Calculated properties

zinc-blende Si0.5Ge0.5, -1.2% equibiaxial strain in (110)
functional: DFT (LDA)
average volume per atom: 20.2 A^3/atom

CuIn4 (C2/m, no. 12), under an applied pressure of 1.5 GPa
functional: DFT-PBEsol
distance from copper to the furthest atom in its first coordination sphere: 2.695 Å
relative change in volume ΔV/V0: -2.746 %

Au3NaSe2 (P-3m1, no. 164)
functional: MACE-MPA-0 (machine-learned potential)
remark: without LO-TO splitting
highest optical phonon frequency at Γ: 230 cm^-1

Ga2InN3 (P6_3mc, no. 186), uniaxial strain ∥ [11-20]: +1%
functional: HSE06@PBE
calculated Eg: 1.61 eV

Ga2P3Tl (I-4m2, no. 119)
functional: DFT-PBE
remark: without LO-TO splitting
highest optical phonon frequency at Γ: 336 cm^-1

LiBiO3 (lithium bismuthate) (R-3, no. 148)
functional: DFT-PBE
remark: doubtful
εs: 15.1

Cu2Mg (P6/mmm, no. 191)
functional: DFT-PBE
average volume per atom: 14.5 A^3/atom
experiment: Cu2Mg (Fd-3m): volume 14.42 Å³/atom (diffraction)

HfTa2ZrSi4 (Pmm2), +2% biaxial strain in the (001) plane
functional: DFT-r2SCAN
average volume per atom: 17.1 A^3/atom

BBa3O3P (P6_3/mmc, no. 194), +1% equibiaxial strain in (0001)
functional: DFT (LDA)
mean clamped-ion dielectric constant: 5.304
n_avg (long-wavelength limit, mean over directions): 2.303

ordered Hf0.75Zr0.25C (Pm-3m, no. 221)
functional: MACE-MPA-0 (machine-learned potential)
compression modulus: 283 GPa

L10 CoNi (P4/mmm), at 5 GPa
functional: DFT-r2SCAN
remark: without LO-TO splitting
highest optical phonon frequency at Γ: 290 cm^-1

Hf2N3Ti (Immm, no. 71), +3% equibiaxial strain in (010)
functional: PET-MAD-S 1.6 (machine-learned potential)
strain-induced change in total energy: 30.78 meV atom⁻¹
avg. in-plane stress (+ = tension): 13.63 GPa